Crystal, Symmetry, Functional, ΔEf [eV/atom], experiment
MgBe4Se5, "Cmc21, No. 36", r2SCAN+rVV10, -1.01, -
Cs3Al3OSe4S, "P-1, No. 2", r2SCAN meta-GGA, -1.62, -
π-gadolinium orthoborate, "C2/c, No. 15", r2SCAN meta-GGA, -3.31, -
ordered BeSn0.5Ge0.5P2, "I-42m, No. 121", r2SCAN meta-GGA, -0.31, -
GeSi2As, "R-3m, No. 166", r2SCAN+D4, -0.01, -
Li6Cd5SnSb4, "I-4, No. 82", r2SCAN+rVV10, -0.43, -
β-AuSe, C2/m, rev-vdW-DF2, -0.06, "formation enthalpy -7.95 kJ/mol, or -0.0412 eV/atom (powder, 298.15 K, Knudsen effusion vapour pressure)"
LaInBiSb, "P21/m, No. 11", r2SCAN+rVV10, -0.78, -
Mn2FeAl, Imm2, r2SCAN meta-GGA, -0.16, -
HgAl2GeSb4, "I-4, No. 82", r2SCAN meta-GGA, -0.07, -
TaNbSiTe4, "P21, No. 4", r2SCAN+rVV10, -0.51, -
AgZn2AlTe4, "I-42m, No. 121", r2SCAN meta-GGA, -0.50, -